Calculated properties

formula; symmetry; theory; lattice constant a [Å]; lattice constant b [Å]; lattice constant c [Å]; density [g/cm³]; mean distance to the nearest neighbour [Å]; shortest distance between two atoms [Å]; measured
orthorhombic tridymite (SiO2); C2221; DFT (PBE); 5.045; 8.924; 8.379; 2.116; 1.620; 1.616; a = 5.034, b = 8.755, c = 8.212 Å (diffraction, on the paper's own axes), density = 2.26 g/cm³ (α-tridymite, natural mineral)